Calculated properties

In₈SnPb (C2/m, no. 12); DFT-PBEsol (remark: without LO-TO splitting); maximum zone-center phonon frequency (no LO-TO splitting): 113 cm⁻¹
CuGeAsSe (R3m, no. 160); SevenNet-l3i5 (machine-learned potential) (remark: without LO-TO splitting); maximum zone-center phonon frequency (no LO-TO splitting): 236 cm⁻¹
Nb5Pt3 (Cmmm); DFT-PBEsol (remark: without LO-TO splitting); maximum zone-center phonon frequency (no LO-TO splitting): 242 cm⁻¹
hexagonal C40 TiSi₂; DFT-PBEsol (remark: without LO-TO splitting); maximum zone-center phonon frequency (no LO-TO splitting): 392 cm⁻¹
CuBTeSe (Cc, no. 9); SevenNet-l3i5 (machine-learned potential) (remark: without LO-TO splitting); maximum zone-center phonon frequency (no LO-TO splitting): 550 cm⁻¹
InGaSbP (P4/nmm), on the lattice of InGaSbAs; DFT (r2SCAN) (remark: without LO-TO splitting); maximum zone-center phonon frequency (no LO-TO splitting): 278 cm⁻¹
ordered MoSi₀.₇₅Ge₀.₂₅ (C2/m, no. 12); DFT-PBEsol (remark: doubtful: it relaxed to a cell whose proportions differ from the given one's by over 8%; without LO-TO splitting); maximum zone-center phonon frequency (no LO-TO splitting): 433 cm⁻¹
Sc₃ZrCu₂ (P4/mmm, no. 123), biaxially strained by -1.2% in the (001) plane; PET-OMat-S (machine-learned potential) (remark: without LO-TO splitting); maximum zone-center phonon frequency (no LO-TO splitting): 210 cm⁻¹
LuBrI₂ (P2₁/m, no. 11), lattice fixed to that of LaBrI₂; DFT (r2SCAN) (remark: without LO-TO splitting); maximum zone-center phonon frequency (no LO-TO splitting): 139 cm⁻¹
Cd₃ZnSTe₃ (R3m, no. 160); MACE-MPA-0 (machine-learned potential) (remark: without LO-TO splitting); maximum zone-center phonon frequency (no LO-TO splitting): 249 cm⁻¹
InGa₂AlAs₄ (Pmm2, no. 25), biaxially strained by +2.4% in the (100) plane; DFT (LDA) (remark: without LO-TO splitting); maximum zone-center phonon frequency (no LO-TO splitting): 361 cm⁻¹
Ag₂Al₂Se₃Te (C2, no. 5), -3% biaxial strain parallel to (001), zero out-of-plane strain; DFT (r2SCAN) (remark: without LO-TO splitting); maximum zone-center phonon frequency (no LO-TO splitting): 382 cm⁻¹
RbSnAs (P3m1, no. 156); hybrid DFT (HSE06) (remark: without LO-TO splitting); maximum zone-center phonon frequency (no LO-TO splitting): 213 cm⁻¹
LaPt2Al2 (P4/mmm); DFT (r2SCAN) (remark: without LO-TO splitting); maximum zone-center phonon frequency (no LO-TO splitting): 349 cm⁻¹
ZrPtSSe3 (P3m1), +1.5% biaxial strain in the (0001) plane; rVV10 (remark: without LO-TO splitting); maximum zone-center phonon frequency (no LO-TO splitting): 282 cm⁻¹
LaAg₅ (F4̄3m, no. 216); DFT (r2SCAN) (remark: without LO-TO splitting); maximum zone-center phonon frequency (no LO-TO splitting): 225 cm⁻¹
ordered In₀.₅Al₀.₅Bi (Pmmn, no. 59), lattice fixed to that of InAlSb₂; hybrid DFT (HSE06) (remark: doubtful: it relaxed to a cell whose proportions differ from the given one's by over 8%; without LO-TO splitting); maximum zone-center phonon frequency (no LO-TO splitting): 252 cm⁻¹
SiSe2 (Ibam), at 4 GPa; HSE06+D3 (remark: without LO-TO splitting); maximum zone-center phonon frequency (no LO-TO splitting): 531 cm⁻¹ [measured: SiSe2 (bulk chain structure of edge-sharing tetrahedra, Ibam) at ambient pressure: highest zone-centre phonon 515 cm⁻¹ (Raman)]
HfTa₃Nb₄ (P4/mmm, no. 123); PET-OMat-S (machine-learned potential) (remark: without LO-TO splitting); maximum zone-center phonon frequency (no LO-TO splitting): 178 cm⁻¹
Rb₂HfIBr₅ (I4mm, no. 107), strained +2.25% in shear between [110] and [001]; DFT (r2SCAN) (remark: without LO-TO splitting); maximum zone-center phonon frequency (no LO-TO splitting): 200 cm⁻¹
Na₂CaGeCl₆ (R3, no. 146), biaxially strained by -1.5% in the (0001) plane; DFT (r2SCAN) (remark: without LO-TO splitting); maximum zone-center phonon frequency (no LO-TO splitting): 244 cm⁻¹
NaTl₂GaF₆ (P3̄m1, no. 164); DFT-PBEsol (remark: without LO-TO splitting); maximum zone-center phonon frequency (no LO-TO splitting): 493 cm⁻¹
ordered PbS₀.₈Se₀.₂ (C2/m, no. 12); DFT (LDA) (remark: without LO-TO splitting); maximum zone-center phonon frequency (no LO-TO splitting): 221 cm⁻¹
Cu₂GeSSe₂ (Cmc2₁, no. 36), biaxially strained by -1.2% in the (010) plane; DFT (r2SCAN) (remark: without LO-TO splitting); maximum zone-center phonon frequency (no LO-TO splitting): 322 cm⁻¹
Mg2AuZn3 (R-3m); BLYP (remark: without LO-TO splitting); maximum zone-center phonon frequency (no LO-TO splitting): 267 cm⁻¹
NbCuZn (Cmcm, no. 63); MACE-MPA-0 (machine-learned potential) (remark: without LO-TO splitting); maximum zone-center phonon frequency (no LO-TO splitting): 241 cm⁻¹
ordered Mg₀.₈Cd₀.₂Te (I4̄m2, no. 119); PET-OMAD-S (machine-learned potential) (remark: without LO-TO splitting); maximum zone-center phonon frequency (no LO-TO splitting): 275 cm⁻¹
Mg2Pb2SSe3 (P3m1), on the lattice of Mg2Hg2SSe3; DFT-PBEsol (remark: without LO-TO splitting); maximum zone-center phonon frequency (no LO-TO splitting): 399 cm⁻¹
orthorhombic Cu₃Ge, +1.5% biaxial strain parallel to (001), zero out-of-plane strain; PET-OMat-S (machine-learned potential) (remark: without LO-TO splitting); maximum zone-center phonon frequency (no LO-TO splitting): 213 cm⁻¹
Sn₃SSe₃Te₂ (P3m1, no. 156); rVV10 (remark: without LO-TO splitting); maximum zone-center phonon frequency (no LO-TO splitting): 259 cm⁻¹
MoAs₂ (C2/m, no. 12), strained +6.75% in shear between [001] and [010]; PET-MAD-S 1.6 (machine-learned potential) (remark: without LO-TO splitting); maximum zone-center phonon frequency (no LO-TO splitting): 278 cm⁻¹
WS2 (P63mc); r²SCAN+rVV10 (remark: without LO-TO splitting); maximum zone-center phonon frequency (no LO-TO splitting): 387 cm⁻¹ [measured: WS2 (P63/mmc): highest zone-centre phonon 438 cm⁻¹ (at 300 K, by infrared reflectance, on a pressed pellet)]